1. monoclinic Li$_4$Cl$_3$Br [#12], +3% biaxial strain in the (001) plane ({311} of the parent cubic lattice): PBEsol+D3 calculated widest DOS gap near the Fermi level E$_F$ 5.437 eV, calculated ε(lowest unoccupied) − ε(highest occupied) 5.437 eV
2. tetragonal TiSiO$_4$ [#82]: vdW-DF-cx calculated widest DOS gap near the Fermi level E$_F$ 4.114 eV, calculated ε(lowest unoccupied) − ε(highest occupied) 4.114 eV
3. orthorhombic K$_2$GeAs$_2$ [#72]: r2SCAN+D3(BJ) calculated widest DOS gap near the Fermi level E$_F$ 1.142 eV, calculated ε(lowest unoccupied) − ε(highest occupied) 1.142 eV
4. Pb3BrI5 [P3m1], Se substituting for I (site 1 of 5), 1 in 20: HSE03 calculated widest DOS gap near the Fermi level E$_F$ 2.328 eV, calculated ε(lowest unoccupied) − ε(highest occupied) 0.039 eV, total spin magnetic moment of the cell 1 μ_B, highest spin moment of any atom 0.278 μ_B
5. hexagonal Lu$_2$O$_3$, at a (0001) biaxial strain of -1.5%: PBE0 calculated widest DOS gap near the Fermi level E$_F$ 6.406 eV, calculated ε(lowest unoccupied) − ε(highest occupied) 6.406 eV; vs measured: unstrained Lu2O3 (cubic, Ia-3): band gap 5.8 eV
6. cubic AlAs, Cd dopant on an Al site, 1 of 16 replaced: PBE calculated widest DOS gap near the Fermi level E$_F$ 1.437 eV, calculated ε(lowest unoccupied) − ε(highest occupied) 0.000 eV; vs measured: undoped AlAs (F-43m): band gap 2.2 eV (0 K)
7. trigonal Zn$_2$MgO$_3$ [#156], Ag dopant on a Zn site (site 4 of 4), 1 of 12 replaced: r2SCANh calculated widest DOS gap near the Fermi level E$_F$ 2.266 eV, calculated ε(lowest unoccupied) − ε(highest occupied) 0.000 eV; vs measured: Zn2MgO3 (alloy, P63mc): band gap 3.99 eV (film, optical transmission)
8. trigonal W$_4$SSe$_7$ [#156], Mo dopant on a W site (site 3 of 4), 1 of 12 replaced: PBE+D3(BJ) (remark: doubtful) calculated widest DOS gap near the Fermi level E$_F$ 0.744 eV
9. tetragonal Al$_2$Ga$_3$InN$_6$ [#115]: PBEsol calculated widest DOS gap near the Fermi level E$_F$ 1.334 eV, calculated ε(lowest unoccupied) − ε(highest occupied) 1.334 eV
10. rhombohedral Cd$_6$Se$_5$Te [#146], Hg dopant on a Cd site (site 3 of 4), 1 of 12 replaced: HSE06@PBE calculated widest DOS gap near the Fermi level E$_F$ 1.304 eV, calculated ε(lowest unoccupied) − ε(highest occupied) 1.304 eV
11. rhombohedral Ge$_3$Si$_7$ [#160], neutral antisite Ge on the Si sublattice (site 2 of 7), 40-atom host supercell: HSE03 calculated widest DOS gap near the Fermi level E$_F$ 0.807 eV, calculated ε(lowest unoccupied) − ε(highest occupied) 0.807 eV; vs measured: Si0.7Ge0.3 (alloy, amorphous): optical gap 1.55 eV (film, hydrogenated (a-Si1-xGex:H), glow discharge)
12. rutile TiO2 [P42/mnm], neutral Ti vacancy, 24-atom cell: PBEsol calculated widest DOS gap near the Fermi level E$_F$ 1.677 eV, calculated ε(lowest unoccupied) − ε(highest occupied) 0.020 eV; vs measured: undoped TiO2 (rutile, P42/mnm): band gap 2.9 eV (indirect)
13. orthorhombic HInO$_2$ [#31]: r2SCAN+D3(BJ)-ATM calculated widest DOS gap near the Fermi level E$_F$ 2.591 eV, calculated ε(lowest unoccupied) − ε(highest occupied) 2.591 eV; vs measured: optical gap 3.7 eV (at an unstated temperature, by diffuse reflectance, on a powder)
14. trigonal InScYN$_3$ [#156]: r2SCAN calculated widest DOS gap near the Fermi level E$_F$ 1.546 eV, calculated ε(lowest unoccupied) − ε(highest occupied) 1.546 eV
15. monoclinic Si$_5$GeN$_8$ [#6], neutral interstitial Ge, 28-atom host supercell: PBEsol calculated widest DOS gap near the Fermi level E$_F$ 2.422 eV, calculated ε(lowest unoccupied) − ε(highest occupied) 0.599 eV
16. monoclinic Pb$_2$SSe [#6], As dopant on a Se site, As doping level: 25%: HSE06 calculated widest DOS gap near the Fermi level E$_F$ 0.335 eV, calculated ε(lowest unoccupied) − ε(highest occupied) 0.000 eV; vs measured: undoped PbS0.5Se0.5 (alloy, Fm-3m): band gap 0.33 eV (300 K)
17. Sc3InN4 [I4/mmm], C substituting for N (next to 2 In and 4 Sc), 6.25% C: r2SCAN calculated widest DOS gap near the Fermi level E$_F$ 0.508 eV, calculated ε(lowest unoccupied) − ε(highest occupied) 0.000 eV
18. Li8SnO6 [R-3], Pb substituting for Li (3-fold site), 12.5% Pb: r2SCANh calculated widest DOS gap near the Fermi level E$_F$ 1.140 eV, calculated ε(lowest unoccupied) − ε(highest occupied) 0.743 eV, total spin magnetic moment of the cell 0.990 μ_B, highest spin moment of any atom 0.323 μ_B
19. tetragonal γ-AlLiO$_2$: r2SCAN+D4 calculated widest DOS gap near the Fermi level E$_F$ 5.550 eV, calculated ε(lowest unoccupied) − ε(highest occupied) 5.550 eV
20. monoclinic Al$_2$Ga$_3$P$_5$ [#8], neutral antisite Ga on the Al sublattice (site 2 of 2), 30-atom host supercell: PBEsol+D3(BJ) calculated widest DOS gap near the Fermi level E$_F$ 1.473 eV, calculated ε(lowest unoccupied) − ε(highest occupied) 1.473 eV
21. Zn4Se2TeS [I-42m], neutral Se vacancy, 32-atom cell: HSEsol calculated widest DOS gap near the Fermi level E$_F$ 2.324 eV, calculated ε(lowest unoccupied) − ε(highest occupied) 2.324 eV
22. orthorhombic NbAlO$_4$ [#30], Co dopant on an Al site, 1 of 4 replaced: HSE06 calculated widest DOS gap near the Fermi level E$_F$ 4.050 eV, calculated ε(lowest unoccupied) − ε(highest occupied) 4.050 eV
23. polar orthorhombic HfO$_2$ [#29]: PBE0 calculated widest DOS gap near the Fermi level E$_F$ 6.850 eV, calculated ε(lowest unoccupied) − ε(highest occupied) 6.850 eV; vs measured: HfO2 (phase not stated): band gap 5.6 eV
24. Ba3Zr2O7 [I4/mmm], neutral Zr vacancy, 24-atom cell: HSEsol calculated widest DOS gap near the Fermi level E$_F$ 2.268 eV, calculated ε(lowest unoccupied) − ε(highest occupied) 0.000 eV, total spin magnetic moment of the cell 4 μ_B, highest spin moment of any atom 0.885 μ_B
25. monoclinic Sr$_3$P$_4$ [#9], Se dopant on a P site (8-fold site), 1 of 16 replaced: HSEsol calculated widest DOS gap near the Fermi level E$_F$ 0.635 eV, calculated ε(lowest unoccupied) − ε(highest occupied) 0.000 eV
26. monoclinic SnSi$_5$C$_6$ [#8], neutral Si vacancy (site 1 of 5), 36-atom host supercell: HSE06 calculated widest DOS gap near the Fermi level E$_F$ 0.985 eV, calculated ε(lowest unoccupied) − ε(highest occupied) 0.336 eV
27. Al2AsSb [R3m]: LDA calculated widest DOS gap near the Fermi level E$_F$ 0.439 eV, calculated ε(lowest unoccupied) − ε(highest occupied) 0.439 eV
28. ordered inverse spinel TiZn$_2$O$_4$, Sb dopant on a Zn site (6-fold site), 1 of 8 replaced: r2SCAN calculated widest DOS gap near the Fermi level E$_F$ 1.031 eV, calculated ε(lowest unoccupied) − ε(highest occupied) 0.000 eV; vs measured: undoped TiZn2O4 (cubic inverse spinel, Fd-3m): optical gap 3.44 eV (direct Tauc plot, phase assigned within multiphase powder, diffuse reflectance Tauc plot)
29. HfSSe, neutral antisite Se on the S sublattice in a sheet, 36-atom host supercell: SCAN calculated widest DOS gap near the Fermi level E$_F$ 0.945 eV, calculated ε(lowest unoccupied) − ε(highest occupied) 0.945 eV
30. Cs2Al2As2O7 [C2]: r2SCAN+D4 calculated widest DOS gap near the Fermi level E$_F$ 4.040 eV, calculated ε(lowest unoccupied) − ε(highest occupied) 4.040 eV
31. WMoO4 [P-6m2]: rev-vdW-DF2 calculated widest DOS gap near the Fermi level E$_F$ 0.445 eV, calculated ε(lowest unoccupied) − ε(highest occupied) 0.445 eV
32. ZnGaAlO4 [Imma]: PBEsol calculated widest DOS gap near the Fermi level E$_F$ 3.140 eV, calculated ε(lowest unoccupied) − ε(highest occupied) 3.140 eV